When the (11-22) surface plane of hexagonal LuNi<sub>4</sub>B (P6/mmm, No. 191) (spin-paired calculation) is calculated with r²SCAN, the workfunction is 4.22 eV.
When the (40-1) surface plane of monoclinic Pd<sub>16</sub>B<sub>3</sub> (C2/c, No. 15) is calculated with r²SCAN, the workfunction is 5.04 eV.
We ran r2SCAN+rVV10 on the (010) surface plane of orthorhombic Ag<sub>2</sub>GeTeSe<sub>2</sub> (Imm2, No. 44) and found that its workfunction is 4.97 eV.
When the (11-20) surface plane of rhombohedral CaY<sub>2</sub>O (R-3m, No. 166) is calculated with r²SCAN, the workfunction is 2.87 eV.
When the (11-26) surface plane of rhombohedral LaMg<sub>2</sub>Ni<sub>9</sub> (R-3m, No. 166) is calculated with r²SCAN, the workfunction is 3.82 eV.
When the (012) surface of TiPd2Cu (Pmmn) is calculated with r²SCAN, the workfunction is 4.65 eV.
We ran r²SCAN on the (041) surface of LiMg2Ag2 (Cmcm) and found that its workfunction is 3.29 eV.
When the (107) surface plane of tetragonal Nb<sub>5</sub>V<sub>2</sub> (I4/mmm, No. 139) is calculated with r²SCAN, the workfunction is 4.49 eV.
When the (118) surface plane of tetragonal YIr<sub>2</sub>In<sub>7</sub> (I4/mmm, No. 139) is calculated with r2SCAN+rVV10, the workfunction is 4.24 eV.
We ran r²SCAN on the (105) surface plane of alpha-ThSi2-type lanthanum disilicide and found that its workfunction is 3.60 eV.
We ran r²SCAN on the (114) surface plane of tetragonal Pt<sub>2</sub>MnAl (I4/mmm, No. 139) and found that its workfunction is 4.43 eV.
We ran r²SCAN on the (101) surface plane of orthorhombic UPtZn (Pnma, No. 62) and found that its workfunction is 3.77 eV.
We ran r²SCAN on the (0001) surface of Cu6Ge (R-3) and found that its workfunction is 4.85 eV.
We ran r²SCAN on the (11-20) surface plane of trigonal Ag<sub>3</sub>In<sub>2</sub> (P-3m1, No. 164) and found that its workfunction is 4.25 eV.
When the (001) surface of LiBa3Ru2O9 (Cmcm) is calculated with r²SCAN, the workfunction is 4.11 eV.
We ran r²SCAN on the (12-31) surface plane of hexagonal Zr<sub>4</sub>Ti<sub>3</sub> (P6<sub>3</sub>/m, No. 176) and found that its workfunction is 3.82 eV.
We ran r²SCAN on the (100) surface plane of B1 titanium monocarbide and found that its workfunction is 4.61 eV. Measurements on it find a work function of 4.1 eV (rocksalt, (100) face).
We ran r²SCAN on the (10-11) surface plane of hexagonal YPt<sub>2</sub>In (P6<sub>3</sub>/mmc, No. 194) and found that its workfunction is 3.28 eV.
We ran r2SCAN+rVV10 on the (101) surface plane of monoclinic NbTe<sub>3</sub> (P2<sub>1</sub>/m, No. 11) and found that its workfunction is 4.53 eV.
We ran r²SCAN on the (31-1) surface plane of monoclinic Ni<sub>5</sub>Ge<sub>3</sub> (C2/c, No. 15) (spin-paired calculation) and found that its workfunction is 4.79 eV.
We ran r²SCAN on the (010) surface plane of orthorhombic Sr<sub>2</sub>Ni<sub>9</sub>Zn (Cmmm, No. 65) and found that its workfunction is 2.84 eV.
When the (210) surface plane of cubic PaTiTc<sub>2</sub> (Fm-3m, No. 225) is calculated with r²SCAN, the workfunction is 3.45 eV.
When the (01-18) surface plane of rhombohedral Li<sub>2</sub>Mg<sub>2</sub>Cu (R-3m, No. 166) is calculated with DFT-LDA, the workfunction is 3.47 eV.
We ran r²SCAN on the (103) surface of La3Cu4Ge4 (Immm) and found that its workfunction is 3.07 eV.